Simulation summary

Q: What does SG4 give for NiPtRu2 [Pmmm] (remark: without LO-TO splitting)?
A: The highest zone-center phonon frequency is 240 cm⁻¹.

Q: What does DFT-PBEsol give for Ni4Ti2ZrHfGe4 [Pm] (+1.12% shear strain between [010] and [001]) (remark: without LO-TO splitting)?
A: The highest zone-center phonon frequency is 294 cm⁻¹.

Q: What does PET-OMAD-S (machine-learned potential) give for Zr2In [I4/mmm] (remark: without LO-TO splitting)?
A: The highest zone-center phonon frequency is 158 cm⁻¹.

Task: estimate the DFT-HSE06 result for Ba3SrNb2O9 [P-3m1] (remark: without LO-TO splitting).
Answer: highest zone-center phonon frequency 846 cm⁻¹

Task: estimate the DFT-PBEsol result for Cu2In4BiSbTe4 [C222] (remark: without LO-TO splitting).
Answer: highest zone-center phonon frequency 176 cm⁻¹

Task: estimate the PET-OMAD-S (machine-learned potential) result for rock-salt HfN [Fm-3m] (+1.8% shear strain between [110] and [001]) (remark: without LO-TO splitting).
Answer: highest zone-center phonon frequency 522 cm⁻¹

Task: estimate the DFT-PBEsol result for CuBiO4 [Cmmm] (-1% biaxial strain in the (001) plane) (remark: without LO-TO splitting).
Answer: highest zone-center phonon frequency 607 cm⁻¹

Task: estimate the DFT-PBEsol result for CaK2IBr3 [Cm] (remark: without LO-TO splitting).
Answer: highest zone-center phonon frequency 201 cm⁻¹

Task: estimate the BEEF-vdW result for rhombohedral graphite (C) [R-3m] (+3.38% shear strain between [1-100] and [11-20]) (remark: without LO-TO splitting).
Answer: highest zone-center phonon frequency 1584 cm⁻¹
In the lab, unstrained C (diamond, Fd-3m) shows a highest zone-centre phonon of 1332 cm⁻¹ (single crystal, Raman).

Q: What does DFT-PBEsol give for MnTl2Cl5Br [I4mm] (remark: without LO-TO splitting)?
A: The highest zone-center phonon frequency is 344 cm⁻¹.

Task: estimate the PET-MAD-S 1.6 (machine-learned potential) result for GaLiHf2 [Fm-3m] (remark: without LO-TO splitting).
Answer: highest zone-center phonon frequency 356 cm⁻¹

Task: estimate the PET-MAD-S 1.6 (machine-learned potential) result for Mg2AsP7 [P1] (+2% biaxial strain in the (001) plane, other dimensions held) (remark: without LO-TO splitting).
Answer: highest zone-center phonon frequency 449 cm⁻¹

Task: estimate the DFT-r2SCAN result for Hg2MgS3 [Cc] (remark: without LO-TO splitting).
Answer: highest zone-center phonon frequency 348 cm⁻¹

Q: What does DFT-r2SCAN give for Al2PdCuTa2 [C2/m] (remark: without LO-TO splitting)?
A: The highest zone-center phonon frequency is 497 cm⁻¹.

Q: What does DFT-r2SCAN give for CoZr2Ge [P2_1/m] (remark: without LO-TO splitting)?
A: The highest zone-center phonon frequency is 237 cm⁻¹.

Task: estimate the MACE-MPA-0 (machine-learned potential) result for Pb6S2Se3Te [P2/m] (remark: without LO-TO splitting).
Answer: highest zone-center phonon frequency 225 cm⁻¹

Task: estimate the DFT (LDA) result for FeSi2 [P4/mmm] (+1% uniaxial strain along [001]) (remark: without LO-TO splitting).
Answer: highest zone-center phonon frequency 542 cm⁻¹

Task: estimate the AM05 result for antiperovskite InTi3N (remark: without LO-TO splitting).
Answer: highest zone-center phonon frequency 604 cm⁻¹

Task: estimate the DFT-HSE06 result for InBa2PO6 [Fm-3m] (remark: without LO-TO splitting).
Answer: highest zone-center phonon frequency 770 cm⁻¹

Q: What does DFT-r2SCAN give for PbTi3B [Pm-3m] (remark: without LO-TO splitting)?
A: The highest zone-center phonon frequency is 650 cm⁻¹.

Q: What does DFT-r2SCAN give for YK2O6Br [Fm-3m] (on the lattice of K2YO6I) (remark: without LO-TO splitting)?
A: The highest zone-center phonon frequency is 663 cm⁻¹.

Q: What does DFT-PBEsol give for SiSe2 [Ibam] (remark: without LO-TO splitting)?
A: The highest zone-center phonon frequency is 488 cm⁻¹.
Experiment gives SiSe2 (bulk chain structure of edge-sharing tetrahedra, Ibam) a highest zone-centre phonon of 515 cm⁻¹ (Raman).

Q: What does PET-OMat-S (machine-learned potential) give for CoTi5 [P4/mmm] (remark: without LO-TO splitting)?
A: The highest zone-center phonon frequency is 282 cm⁻¹.

Task: estimate the DFT-r2SCAN result for Al3GaN3Sb [Cm] (remark: without LO-TO splitting).
Answer: highest zone-center phonon frequency 856 cm⁻¹